When alpha-NiMoO₄ (space group C2/m) is calculated with DD-RSH-CAM, the theoretical largest E_g near the Fermi energy is 5.142 eV, the theoretical HOMO-LUMO energy gap ΔE_HL is 5.142 eV and the largest atomic spin magnetic moment is 1.824 Bohr magnetons. Experiment gives it a band gap of 2.35 eV (monoclinic alpha-NiMoO4, powder, UV-Vis absorption) and an ordered moment of 1.45 μB (for Ni, 1.5 K, neutron powder diffraction).